{"formula": "wurtzite gallium(III) phosphide", "case": "+2.25% shear strain between [1-100] and [11-20]", "xc": "LMBJ", "average electron effective mass [m₀]": 0.36, "observed": "GaP (F-43m): electron mass = 0.25 m_e (n-type, cyclotron mass, B along [100], pulsed-field cyclotron resonance)"}
{"formula": "CO2", "sg": "Pnma", "xc": "DFT (LDA)", "volume [Å^3/atom]": 12.1, "observed": "CO2 (Pa-3): volume = 14.82 Å³/atom (150 K, diffraction)"}
{"formula": "LiCdI₃ (lithium cadmium iodide)", "sg": "C2/m, no. 12", "case": "-0.8% uniaxial strain along [100]", "xc": "rev-vdW-DF2", "volume [Å^3/atom]": 36.9}
{"formula": "intermetallic W₂Mn₃Co", "sg": "R3̄m, no. 166", "xc": "DFT-PBEsol", "near-Fermi-level density of states (DOS, window half-width ≈ 0.2 eV) [states/eV per atom]": 1.049}
{"formula": "TiSi₂O₆", "sg": "C2, no. 5", "case": "+1.2% uniaxial strain along [010]", "xc": "DFT (LDA)", "remark": "doubtful", "average electron effective mass [m₀]": 6.18}
{"formula": "BaCeCo2O6", "sg": "P4/mmm", "xc": "optPBE-vdW", "near-Fermi-level density of states (DOS, window half-width ≈ 0.2 eV) [states/eV per atom]": 0.742, "spin polarization P close to the Fermi level [%]": -54.49}
{"formula": "MgZnW2O8", "sg": "P2", "xc": "DFT (LDA)", "direction-averaged hole mass mh (harmonic mean) [m₀]": 2.136}
{"formula": "alpha-tantalum hemicarbide", "case": "-4.5% biaxial strain in the (10-10) plane", "xc": "SCAN", "near-Fermi-level density of states (DOS, window half-width ≈ 0.2 eV) [states/eV per atom]": 0.209}